First-principles data

At the DFT (PBEsol) level, tetragonal GeHf₂O₈Si (space group I4̄) shows a volume of 10.0 Å³/atom.
According to DFT (PBEsol), trigonal Ge₄PbSi₃ (space group P3m1) has a volume of 23.4 Å³/atom.
According to PET-OMAD-S (machine-learned potential), monoclinic Cd₂PdPt (space group C2/m) has a volume of 16.8 Å³/atom.
At the r2SCAN meta-GGA level, monoclinic Na₂H₃CO₄F (space group P2₁/m) ((010) biaxial strain, ε = +2%) shows a volume of 9.9 Å³/atom.
At the PBE+D3 level, calcite-type CCdO₃ ((101̄0) biaxial strain, ε = -2.4%) shows a volume of 11.5 Å³/atom. In experiments on unstrained CCdO3 (R-3c), the volume is 11.39 Å³/atom (diffraction).
According to AM05, trigonal C₂SiTa (space group P3m1) ((0001) biaxial strain, ε = +1%) has a volume of 12.2 Å³/atom.
At the DFT (PBE) level, rhombohedral CoFeSi₄ (space group R3̄m) ((0001) biaxial strain, ε = +2.4%) shows a volume of 13.3 Å³/atom.
At the revPBE level, trigonal ordered GaAs₀.₅Sb₀.₅ (space group P3m1) shows a volume of 27.6 Å³/atom.